When KSbTeO6 (space group P-31c) is calculated with HSE, the mean atomic volume is 16.0 Å³/atom. We ran G₀W₀@r²SCAN on anti-Ruddlesden–Popper Ca4Bi2O and found that its computed G₀W₀ gap is 1.98 eV. When Na2SnSe3 (space group P21/c) is calculated with HSE, the computed lowest direct bandgap is 2.29 eV and the computed band gap including spin-orbit coupling is 2.23 eV. We ran r²SCAN+U on RbCrF6 (space group R-3) and found that its formation energy is -2.62 eV atom⁻¹. When BaCdCl4 (space group I41/a) is calculated with r²SCAN+rVV10, the formation energy is -2.20 eV atom⁻¹. When Cu (111) is calculated with RPBE (remark: relaxed again to a volume 9% larger than its try's), the hydrogen adsorption energy calculated with the RPBE functional is -0.09 eV, the DFT-RPBE OOH adsorption energy is 3.693 eV and the energy of adsorption of H minus that of OOH using the Hammer–Hansen–Nørskov revised PBE (RPBE) functional is -3.79 eV. When Zr3Si (space group P42/n) is calculated with GGA-PBEsol, the average energy of a set of vacancies is 2.63 eV. We ran r²SCAN on BaCuSi (space group P63/mmc) and found that its bulk modulus B is 54 GPa. We ran r²SCAN+rVV10 on ZnAu2SnTe3S (space group Cc) and found that its calculated density is 7.17 g/cc, its energy relative to competing phases is 166 meV/atom and its cohesive energy per atom is 3.11 eV atom⁻¹. When Mn3Co (space group Cmcm) is calculated with r²SCAN, the calculated density is 7.21 g/cc, the energy relative to competing phases is 64 meV/atom, the cohesive energy per atom is 3.71 eV atom⁻¹ and the DOS at EF is 0.46 per eV per atom. We ran r²SCAN+U+rVV10 on MgSb2O6 (space group P42/mnm) and found that its formation energy is -2.06 eV atom⁻¹. When MgSb2O6 (P42/mnm) is measured, the formation enthalpy is -1743 kJ/mol, or -2.007 eV/atom (bystromite (tetragonal), powder, 298.15 K, high-temperature oxide melt solution calorimetry). We ran GGA-PBEsol on Nb3Ga (space group P42/n) and found that its mean atomic volume is 17.1 Å³/atom. In the lab, Nb3Ga (Pm-3n) shows a volume of 17.21 Å³/atom (diffraction).